First-principles data

Crystal	Symmetry	Method	Volume per atom [A^3/atom]	experimental value
chalcopyrite CuGaSe<sub>2</sub>	I-42d, #122	DFT (PBEsol)	21.5	volume = 21.76 Å³/atom (293 K, diffraction)